When SnGe4Se5 in C2/m (+1% uniaxial strain along [100]) is calculated with GAM, the average volume per atom is 26.7 Å3/atom.

We ran EAM (force field) on Au4Pd4Mg in I4/mmm, tetragonal and found that its average volume per atom is 16.3 Å3/atom.

We ran DFT-PBEsol on TaZr2Hf3N6 in P3m1, trigonal and found that its average volume per atom is 11.3 Å3/atom.

We ran HSE06+D3(BJ) on C3H9In in P42/n, tetragonal (at 4.5 GPa) and found that its average volume per atom is 7.8 Å3/atom. When C3H9In (P42/n) at ambient pressure is measured, the volume is 10.27 Å³/atom (100 K, diffraction).

We ran DFT (r2SCAN) on SnSrP2O8 in C2/m, monoclinic and found that its average volume per atom is 13.3 Å3/atom. As measured, SnSrP2O8 (C2/c) has a volume of 13.23 Å³/atom (293 K, diffraction).

We ran optPBE-vdW on Al6AuNiPt2 in P3m1, trigonal and found that its average volume per atom is 16.2 Å3/atom.

When Ni3In2Bi in P6/mmm (+2.25% biaxial strain in the (0001) plane) is calculated with MACE-MPA-0 (machine-learned potential), the average volume per atom is 18.6 Å3/atom.

We ran MACE-MPA-0+D3(BJ) (machine-learned potential) on C22H18N4O6S2 in P21/c, monoclinic (+1.5% uniaxial strain along [100]) and found that its average volume per atom is 10.6 Å3/atom. Experimentally, unstrained C22H18N4O6S2 (P21/c) has a volume of 9.99 Å³/atom (123 K, diffraction).